{"formula": "TiSi3C4", "sg": "P3m1", "xc": "LDA", "elastic Debye temperature [K]": 813.0}
{"formula": "GaAlN2", "sg": "P3m1", "case": "-1.6% biaxial strain in the (0001) plane", "xc": "PBEsol", "volume [Å³/atom]": 10.7}
{"formula": "MgSO₄", "sg": "Cmcm", "xc": "PBEsol", "longest distance from O to its first shell of neighbours [Å]": 1.506}
{"formula": "BiSbSe3", "case": "sheet", "xc": "MS2", "electron affinity [eV]": 4.86}
{"formula": "K₂Si₂O₅", "sg": "I4₁/a", "xc": "PBE", "electron effective mass [m_e]": 0.52}
{"formula": "Rh₂Mn₂SbAs₃", "sg": "Pm", "xc": "PBE", "density [g/cm³]": 8.645, "mean distance to the nearest neighbour [Å]": 2.431, "lattice constant a [Å]": 6.317, "lattice constant b [Å]": 3.582, "lattice constant c [Å]": 11.24, "β of the conventional cell [°]": 90.50}
{"formula": "ZnMgSe₂", "sg": "Cmmm", "xc": "PBE", "volume [Å³/atom]": 26.5}
{"formula": "vacancy-ordered double perovskite Cs2PtBr6", "sg": "Fm-3m", "xc": "r2SCAN", "remark": "without LO-TO splitting", "highest zone-center phonon [cm-1]": 225}
{"formula": "Pb₄TeSe₃", "sg": "Pm3̄m", "case": "-1.2% [111] uniaxial strain", "xc": "GFN1-xTB (tight binding)", "energy relative to the unstrained cell [meV/atom]": 0.589, "uniaxial stress, positive in tension [GPa]": -0.563}
{"formula": "AlN", "sg": "Pa-3", "xc": "PBEsol", "hole mass (harmonic mean over directions) [m_e]": 0.761, "shear modulus (Hill average) [GPa]": 116.0, "Young's modulus (Hill average) [GPa]": 289.2, "elastic constant C11 [GPa]": 381.0, "elastic constant C12 [GPa]": 94.45, "observed": "AlN (P63mc): shear modulus 137 GPa (ceramic, 298 K), Young's modulus 320 GPa (ceramic, hot isostatically pressed)"}
{"formula": "In₆TeSSe₄", "case": "two-dimensional crystal, uniaxially strained in-plane by +3.2%, normal to a shortest lattice vector", "xc": "HSE06@PBE", "remark": "doubtful", "ionization potential [eV]": 6.18}
{"formula": "TiZrSr₂O₆", "sg": "Pmm2", "xc": "r2SCAN", "density [g/cm³]": 5.124, "mean distance to the nearest neighbour [Å]": 2.095, "lattice constant a [Å]": 4.042, "lattice constant b [Å]": 7.999, "lattice constant c [Å]": 4.112, "mean distance from the Zr site to its 6 nearest neighbours [Å]": 2.061}
{"formula": "Al₂Li", "sg": "Fm3̄m", "xc": "r2SCAN", "formation energy [eV/atom]": 0.23}
{"formula": "GaInSb₂", "sg": "P3m1", "xc": "PBE+SOC", "theoretical band gap [eV]": 0.00, "observed": "Ga0.5In0.5Sb (alloy, F-43m): band gap 0.34 eV"}
{"formula": "MoNbS₄", "sg": "P3̄m1", "case": "+0.8% biaxial strain parallel to (0001)", "xc": "PBE+D3(BJ)", "energy relative to the unstrained cell [meV/atom]": 1.636, "mean in-plane stress, positive in tension [GPa]": 2.029}
{"formula": "wurtzite GaN", "case": "-0.75% biaxial strain parallel to (0001)", "xc": "PBEsol", "volume [Å³/atom]": 11.2, "observed": "unstrained GaN (P63mc): volume 11.52 Å³/atom (diffraction)"}
{"formula": "AlCuPt₂", "sg": "P4/mmm", "case": "-1% biaxial strain parallel to (100)", "xc": "EAM (force field)", "volume [Å³/atom]": 13.9}
{"formula": "FeRuTi₂O₆", "sg": "R3", "case": "under 4.5 GPa pressure", "xc": "PBEsol", "lattice constant a [Å]": 4.745, "lattice constant c [Å]": 14.47, "density [g/cm³]": 6.158, "mean distance to the nearest neighbour [Å]": 1.923, "shortest distance from Ti to its first shell of neighbours [Å]": 1.918, "longest distance from Ti to its first shell of neighbours [Å]": 2.047}
{"formula": "Pt₄B₃", "sg": "C2/c", "case": "constrained to the Ni₄B₃ lattice", "xc": "PBE", "density of states within about 0.4 eV of the Fermi level [states/eV per atom]": 0.220}
{"formula": "orthorhombic Ba₂SiO₄", "sg": "Pnma", "case": "under 2 GPa pressure", "xc": "HSE06@PBE", "theoretical smallest direct gap [eV]": 6.679}
{"formula": "InScY₆N₈", "sg": "C2/m", "case": "+4.5% [100] uniaxial strain", "xc": "r2SCAN", "electron effective mass [m_e]": 0.29}
{"formula": "Ge₃Si₃N₈", "sg": "P6̄", "case": "-2.25% biaxial strain parallel to (0001)", "xc": "HSE06@PBE", "theoretical smallest direct gap [eV]": 4.892}
{"formula": "Bi₃GaIn₂", "sg": "C222", "case": "+1.6% biaxial strain parallel to (100)", "xc": "PBE+D3(BJ)", "density of states within about 0.4 eV of the Fermi level [states/eV per atom]": 0.366}
{"formula": "NaSb", "sg": "Fm3̄m", "xc": "PBE+D3(BJ)", "density of states within about 0.2 eV of the Fermi level [states/eV per atom]": 1.036, "mean Fermi velocity [10⁵ m/s]": 5.365}